DFT results

When CoMnHf2 in I4/mmm is calculated with RPBE, the spin polarisation near the Fermi level is 10.78 % and the largest spin moment on one atom is 0.252 μB.

We ran r²SCAN on orthorhombic TiLa2O5 (-2% biaxial strain in the (010) plane) and found that its lattice constant a is 10.81 Å, its lattice constant b is 3.994 Å, its lattice constant c is 11.21 Å, its density is 5.569 g/cm³, its mean distance to the nearest neighbour is 2.056 Å and its shortest distance from Ti to its first shell of neighbours is 1.778 Å. Measurements on TiLa2O5 (Pnma) find a = 10.97, b = 3.93, c = 11.37 Å (diffraction, on the paper's own axes). Measurements on unstrained TiLa2O5 (Pnma) find a density of 5500 kg/m³, or 5.5 g/cm³.

When TiZr2N3 in P2/m is calculated with GGA-PBE, the density is 6.623 g/cm³, the mean distance to the nearest neighbour is 2.213 Å, the lattice constant a is 5.508 Å, the lattice constant b is 3.181 Å, the lattice constant c is 7.794 Å and the β of the conventional cell is 90.01 °.

When Al8GaInAs10 in Cm is calculated with GGA-PBE, the lattice constant a is 21.22 Å, the lattice constant b is 4.092 Å, the lattice constant c is 11.54 Å, the density is 3.960 g/cm³, the mean distance to the nearest neighbour is 2.486 Å and the β of the conventional cell is 105.8 °.

We ran RPBE on AlTlO2 in Fd-3m and found that its calculated band gap is 2.33 eV.

We ran r²SCAN on hcp yttrium and found that its density of states within about 0.2 eV of the Fermi level is 1.833 states/eV per atom and its mean Fermi velocity is 2.954 10⁵ m/s.

When 3R-molybdenum disulphide in R3m is calculated with PBE+D3(BJ), the density is 5.163 g/cm³, the mean distance to the nearest neighbour is 2.399 Å, the lattice constant a is 3.152 Å, the lattice constant c is 17.95 Å and the mean distance from the Mo site to its 6 nearest neighbours is 2.399 Å. In the lab, it shows a density of 5.0098 g/cm³ (3R, single crystal) and a = 3.16, c = 18.45 Å (rhombohedral).

When LiNbO3-type manganese titanate (+3% biaxial strain in the (0001) plane, other dimensions held) is calculated with mBJ, the largest spin moment on one atom is 4.491 μB. When unstrained MnTiO3 (R3c) is measured, the ordered moment is 3.9 μB (for Mn, at 2 K, by neutron diffraction).

We ran r²SCAN on BeLiP in P4/nmm and found that its volume is 13.2 Å³/atom. Measurements on it find a volume of 13.15 Å³/atom (diffraction).

We ran GGA-PBEsol on SnGe2SeTe2 in P3m1 and found that its formation energy is -0.21 eV/atom.

We ran GGA-PBEsol on PbGe5 in P21 (+1% biaxial strain in the (001) plane) and found that its volume is 22.9 Å³/atom.

When L10 PtNi in P4/mmm is calculated with GGA-PBEsol (remark: without LO-TO splitting), the highest zone-center phonon is 248 cm-1.